DFT results

Q: What does r²SCAN give for Si on a lattice site (Si_Fe) in bcc Fe (site fraction 1/32)?
A: The length of lattice vector a is 2.857 angstrom, the average distance from the impurity site to the 8 nearest atoms is 2.474 angstrom and the volumetric strain based on volume per atom is -1.095 %.

Q: What does r²SCAN give for Sc3Zn7Ga2 in C2/m?
A: The length of lattice vector a is 9.066 angstrom, the length of lattice vector b is 5.236 angstrom and the length of lattice vector c is 8.817 angstrom.

Task: estimate the TASK result for the (1 1 0) face of tetragonal RbIn₄I₅ in I4/m, No. 87 (slab thickness = 7.7 Å).
Answer: calculated VBM–CBM gap 3.84 eV

Q: What does r2SCAN+SOC give for the (0 0 1) face of orthorhombic YPt₄Ge in Pmma, No. 51 (slab thickness = 20.5 Å) (remark: doubtful: it includes the strain energy of another functional's geometry)?
A: The surface formation energy is 0.97 J/m².

Task: estimate the r²SCAN result for Br substituting for Te (3-fold site) in Sn2Te3 in R-3m (1 in 21) (remark: doubtful: it includes the strain energy of another functional's geometry).
Answer: substitutional energy -0.79 eV

Q: What does WC give for orthorhombic CsPS₃ in Immm, No. 71?
A: The volume is 28.0 Å^3/atom.

Q: What does HSE06 give for the (112̄0) face of trigonal Cd₂ZnSe₃ in P3m1, No. 156 (slab thickness = 10.5 Å)?
A: The calculated direct gap E_g,dir is 2.253 eV.
When bulk Cd2ZnSe3 (alloy, P63mc) is measured, the band gap is 1.99 eV (295 K, photoluminescence).

Q: What does GGA-PBEsol give for hexagonal WMo₂CrN₄ in P6̄m2, No. 187?
A: The lowest zone-center optical phonon frequency (negative if imaginary) is 113.1 cm^-1.

Q: What does HSE06 give for Mn substituting for Cu in orthorhombic CuGeO3 in Pmma (1 in 6) (remark: not the ground state)?
A: The calculated largest energy gap near the Fermi level is 2.579 eV, the calculated highest occupied to lowest unoccupied eigenvalue gap is 0.099 eV, the total spin moment per cell is 10 Bohr magnetons and the largest atomic spin magnetic moment is 4.051 Bohr magnetons.
In experiments on undoped CuGeO3 (orthorhombic chain germanate, Pmma), the band gap is 3.5 eV (optical absorption).

Task: estimate the GGA-PBEsol result for Cu on the Cd site (Cu_Cd) (site 3 of 3) in trigonal ordered Cd₀.₅Hg₀.₅Te in P3m1, No. 156 (site fraction 1/9).
Answer: substitutional energy 1.06 eV

Q: What does r²SCAN give for tetragonal HfPtNiZn in I4̄m2, No. 119?
A: The formation energy is -0.69 eV per atom.

Q: What does r²SCAN give for trigonal K₂AgVCl₆ in P3̄m1, No. 164?
A: The length of lattice vector a is 6.947 angstrom, the length of lattice vector c is 6.586 angstrom, the mass density is 2.713 g/cm³, the mean nearest-neighbour distance is 2.605 angstrom and the minimum nearest-neighbour distance is 2.396 angstrom.

Task: estimate the PBEsol+DMFT result for the (1 0 0) face of orthorhombic V₂Ni₃ in Cmcm, No. 63 (slab thickness = 12.6 Å).
Answer: calculated VBM–CBM gap 0.00 eV

Task: estimate the r2SCAN+rVV10 result for Zn on the Co site (Zn_Co) (next to 9 Co and 3 Ir) in hexagonal IrCo₅ in P6̄2m, No. 189 (site fraction 1/30) (remark: doubtful).
Answer: total spin moment per cell 56.15 Bohr magnetons

Q: What does GGA-PBEsol give for a neutral C interstitial defect (Cᵢ) in monoclinic Zr₅N₅O₂ in C2/m, No. 12 (pure-element reservoirs, 36-atom supercell)?
A: The defect formation enthalpy ΔH_f is 2.42 eV.

Task: estimate the LDA result for Li on the Mg site (Li_Mg) in hexagonal MgYAu₂ in P6₃/mmc, No. 194 (site fraction 1/8).
Answer: density of states within about 0.4 eV of the Fermi energy 0.538 states/eV per atom

Q: What does MS2 give for Pb substituting for Sn (site 1 of 2) in MgZnSn2As4 in I-4 (1 in 10) (remark: doubtful: it includes the strain energy of another functional's geometry)?
A: The substitutional energy is 0.78 eV.

Q: What does PBEsol+DMFT give for Ge on the Al site (Ge_Al) (site 2 of 3) in tetragonal Ti₄MoAl₃ in P4/mmm, No. 123 (site fraction 1/12)?
A: The largest long-lived d-shell local moment in the paramagnetic state is 0.180 Bohr magnetons and the largest instantaneous d-shell magnetic moment is 1.680 Bohr magnetons.

Task: estimate the HSE06 result for RbPS3 in Immm.
Answer: calculated VBM–CBM gap 2.93 eV

Task: estimate the SCAN+rVV10 result for the (1 0 0) face of tetragonal YAg₈ in I4/mmm, No. 139 (slab thickness = 8.8 Å) (remark: doubtful: it includes the strain energy of another functional's geometry).
Answer: surface formation energy 1.20 J/m²

Task: estimate the MACE-MPA-0 (machine-learned potential) result for a neutral vacant Sn site (Va_Sn) in trigonal Ti₆GaSn₂ in P31m, No. 157 (pure-element reservoirs, 27-atom supercell).
Answer: defect formation enthalpy ΔH_f 3.18 eV

Q: What does rev-vdW-DF2 give for the (110) surface of TiTaMoAl in P4mm (4.6 Å film) (remark: doubtful: it includes the strain energy of another functional's geometry)?
A: The surface formation energy is 2.32 J/m².

Q: What does DD-RSH-CAM give for vanadium on the Ge site in orthorhombic GeS (site fraction 1/16) (remark: doubtful)?
A: The calculated largest energy gap near the Fermi level is 1.752 eV.
When undoped GeS (Pnma) is measured, the band gap is 1.77 eV (298 K).

Task: estimate the vdW-DF-C09 result for a neutral La-on-Au antisite defect (La_Au) in tetragonal LaAuIn₅ in P4/mmm, No. 123 (supercell of 28 atoms).
Answer: density of states within about 0.4 eV of the Fermi energy 0.521 states/eV per atom